With r2SCAN+rVV10, we obtain for Bi₂PdMg (Cmcm, #63) a formation energy of -0.19 eV/atom. With DFT-r2SCAN, we obtain for PtY₂O₅ (Pnma, #62) a computed band gap of 1.06 eV. Calculations on Rh₂Ti₃ (P4/mmm, #123) with DFT-r2SCAN yield a net magnetic moment of 0.00 μB/atom. With r2SCAN+rVV10, we obtain for Fe2Ni2PdAs4 (Cm) a density of 7.84 g/cm³. With DFT-HSE06, we obtain for Li₂PO₃F (Pnma, #62) a computed band gap of 7.21 eV. Calculations on LaCoO3 (Pnma) (double counting: following, kelvin: 600) with PBEsol+DMFT at 600 K, paramagnetic yield a gap of the paramagnet by DMFT of 2.0 eV, a paramagnet's largest lasting local moment along one axis by DMFT of 3.60 μB and a largest instantaneous local moment along one axis by DMFT of 3.67 μB. As measured, LaCoO3 (rhombohedral distorted perovskite, R-3c) has a band gap of 0.6 eV. With DFT-HSE06, we obtain for TiAl₄MgY₂O₁₂ (Pm, #6) a computed least direct gap of 4.58 eV. Calculations on PtNiDyO₄ (P2, #3) with r2SCAN+U (remark: 4f moments left out) yield a largest atomic moment of 1.68 μB, a magnetisation of 0.40 T and a lead of parallel spins over the best other order of 2 meV per magnetic atom.